- SnSi9 (I-4), on the lattice of GeSi9: GFN1-xTB (tight binding) (remark: without LO-TO splitting) highest phonon wavenumber at q = 0 (without LO–TO splitting) 478 1/cm
- NbAgO₃ (R-3c): GGA-PBEsol lowest optical phonon frequency at Γ (imaginary shown as negative) -170.8 1/cm
- MoNbSi₄ (C2/m): GGA-PBEsol lowest optical phonon frequency at Γ (imaginary shown as negative) 196.1 1/cm
- Cu₂TaMg (Fm-3m): HSE06 hybrid DFT (remark: doubtful: it includes the strain energy of another functional's geometry) formation energy from the elements 0.18 eV/atom
- Co4Pd5 (I4/mmm): r2SCAN meta-GGA DOS near EF (about ±0.2 eV) 0.675 states/eV per atom, spin polarisation in the vicinity of the Fermi level -64.09 %, largest on-site spin moment 2.173 μ_B
- HfMgF₆ (Fm-3m): DFT-LDA ⟨ε∞⟩ 2.000, n_avg (long-wavelength limit, mean over directions) 1.414, birefringence (ne − no) 0.000
- PbBaSe₂ (P4/mmm): RPA@r²SCAN formation energy from the elements -1.47 eV/atom
- In₂Zn₂LaBa (P-3m1): GGA-PBEsol formation energy from the elements -0.44 eV/atom
- Sn5SSe2Te2 (I4mm): HSE06 hybrid DFT cell volume per atom 29.3 Å³ per atom
- B2 VRu (Pm-3m): DFT-LDA cell volume per atom 12.9 Å³ per atom; vs measured: volume 13.37 Å³/atom (diffraction)
- La2YO3 (P-3m1): TM formation energy from the elements -3.02 eV/atom
- AlCuScLi (F-43m), on the lattice of LiScAuAl: r2SCAN meta-GGA DOS near EF (about ±0.2 eV) 0.158 states/eV per atom, Fermi velocity averaged over the Fermi surface 3.273 10⁵ m/s
- Cd₂MgBeTe₄ (P-42m): SevenNet-l3i5 (machine-learned potential) cell volume per atom 32.4 Å³ per atom
- N₂H₈AtCl (F-43m): BEEF-vdW cell volume per atom 13.1 Å³ per atom
- CsO (Cmce): r2SCAN meta-GGA ⟨ε∞⟩ 3.034, n_avg (long-wavelength limit, mean over directions) 1.742
- Au₂KCs₃AsP (Pm): r2SCAN meta-GGA calculated band gap 1.04 eV
- Nb₂TaZrN₄ (P3m1): GGA-PBEsol cell volume per atom 10.7 Å³ per atom
- AlLaSe₂ (P2₁): r2SCAN meta-GGA mh* (harmonic average over directions) 0.386 m_0
- TaRuAs (F-43m): DFT-LDA (remark: doubtful) electron band mass 0.29 m_0
- BiSbIn2O6 (Pmn21), -1% uniaxial strain along [001]: HSE06 hybrid DFT calculated band gap 3.20 eV
- GaIn₆P₇ (R3m): GGA-PBEsol calculated smallest valence-to-conduction band gap at the same k-point 0.455 eV
- AuKRbAs (Amm2): MACE-MPA-0 (machine-learned potential) formation energy from the elements -0.49 eV/atom
- RaAg2Cl6 (Immm): GGA-PBEsol θD from the mean sound velocity 145.7 K
- Cu₄RbS₃ (P4/mmm): GGA-PBEsol (remark: doubtful: the average over energy may be far from the value at the Fermi level itself, and can even change the other way) DOS near EF (about ±0.2 eV) 0.500 states/eV per atom
- Zr₂S₃Te (Pm): r²SCAN+D3(BJ) (remark: without LO-TO splitting) highest phonon wavenumber at q = 0 (without LO–TO splitting) 318 1/cm
- Al₂Ag₂Se₂TeS (P1): HSE06 hybrid DFT (remark: doubtful: it includes the strain energy of another functional's geometry) energy relative to the composition-weighted average of AgAlSeTe and AgAlSeS in their Cc forms 10.50 meV/atom
- AlInCu₂Te₄ (I-4): PET-OMat-S+D3(BJ) (machine-learned potential) Hill-averaged shear modulus GH 19.95 GPa, Hill-averaged Young's modulus 53.24 GPa, C11 69.22 GPa, C12 45.30 GPa, C13 45.80 GPa, C33 69.09 GPa
- BiOF (R-3m): GGA-PBEsol (remark: without LO-TO splitting) highest phonon wavenumber at q = 0 (without LO–TO splitting) 477 1/cm
- BF₂ (P2₁/c): DFT-LDA cell volume per atom 11.8 Å³ per atom; vs measured: volume 14.07 Å³/atom (diffraction)
- RhNiBaGe₂ (I-4m2): vdW-DF3-opt1 DOS near EF (about ±0.2 eV) 0.645 states/eV per atom
- antiperovskite Ca3SnO (Pm-3m), -0.75% biaxial strain in the (111) plane: B1WC cell volume per atom 21.6 Å³ per atom; vs measured: unstrained Ca3SnO (Pm-3m): volume 22.59 Å³/atom (diffraction)
- Lu₃GeS₂ (P-3m1): DFT-LDA (remark: doubtful: it includes the strain energy of another functional's geometry) formation energy from the elements -1.66 eV/atom